Computed values

Formula; Space group; Case; Method; Remark; Theoretical E_gap [eV]; expt.
GaAlSb₂; R3m, no. 160; at 2 GPa; GLLB-SC; -; 0.8; -
LiS₈; P-1, no. 2; -; r²SCAN+D3(BJ); -; 0.0; -
KCd2InSe4; I-42m; -; DSH; -; 2.0; -
CsYIn₂Br₆; R3, no. 146; -; HSE06 hybrid DFT; doubtful: two programs disagree under PBEsol; 4.0; -
Rb₂K₂SeS; Pmn2₁, no. 31; -; HSE12s; -; 3.0; -
orthorhombic cadmium diphosphide; -; -; optB86b-vdW; -; 1.4; CdP2 (P43212): band gap 2.02 eV (single crystal, 293 K)
InAl₂As₂Bi; P3m1, no. 156; on the lattice of InAl2As2Sb; MS2; -; 0.3; -
AgAl₂O₃Br; Cm, no. 8; on the lattice of AgAl2O3I; HSE06 hybrid DFT; -; 2.2; -
SrZnP; C2/m, no. 12; -; WC; -; 0.6; -
K₂CoF₂Br₂; C2/m, no. 12; +2% biaxial strain in the (001) plane, other dimensions held; HSE06 hybrid DFT; doubtful: two programs disagree under PBEsol; 4.7; -
AuAlS2; R-3m; -; DD-r²SCANH; -; 2.7; -
Y₂SeOF₂; P4mm, no. 99; -; OFR2; -; 1.5; -
Mg₂Au₄Se₅S₃; P1, no. 1; -; HSE06 hybrid DFT; -; 1.0; -
SrPtO3; Cmcm; -; HSE06 hybrid DFT; -; 2.9; -
ZnAl₂Se₂S₂; P2, no. 3; -; PBEsol+D3; -; 2.3; -
Mg₂Cd₂SeS₃; P1, no. 1; -; r2SCAN meta-GGA; -; 2.2; -